Calculated properties

With vdW-DF, we obtain for ordered InP0.5As0.5 (space group R-3m) a density of states N(E) averaged over approximately E_F ± 0.2 eV of 0.636 states/eV per atom and a mean Fermi speed of 6.197 10⁵ m/s.
Calculations on cubic LaH2 (+2% biaxial strain in the (001) plane) with DFT-PBEsol yield a density of states N(E) averaged over approximately E_F ± 0.2 eV of 0.325 states/eV per atom, a mean Fermi speed of 4.990 10⁵ m/s, an orientationally averaged unscreened plasma frequency of 3.891 eV, an ab-plane unscreened plasma frequency of 3.809 eV, an intraband plasma energy for polarisation parallel to the c axis of 4.049 eV and an orientationally averaged ρλ figure of merit of 16.95 10⁻¹⁶ Ω m². In the lab, LaH2 (Fm-3m) shows a plasma energy of 3.88 eV (film, ellipsometry).
With rev-vdW-DF2, we obtain for bcc Li a density of states N(E) averaged over approximately E_F ± 0.2 eV of 0.481 states/eV per atom, a mean Fermi speed of 8.373 10⁵ m/s, an orientationally averaged unscreened plasma frequency of 6.693 eV and an orientationally averaged ρλ figure of merit of 9.483 10⁻¹⁶ Ω m². As measured, Li (Im-3m) has a plasma energy of 6.4 eV (by fitting optical data).
With DFT-PBE, we obtain for TiAgGa2 (space group P4/mmm) a density of states N(E) averaged over approximately E_F ± 0.2 eV of 0.463 states/eV per atom and a mean Fermi speed of 4.751 10⁵ m/s.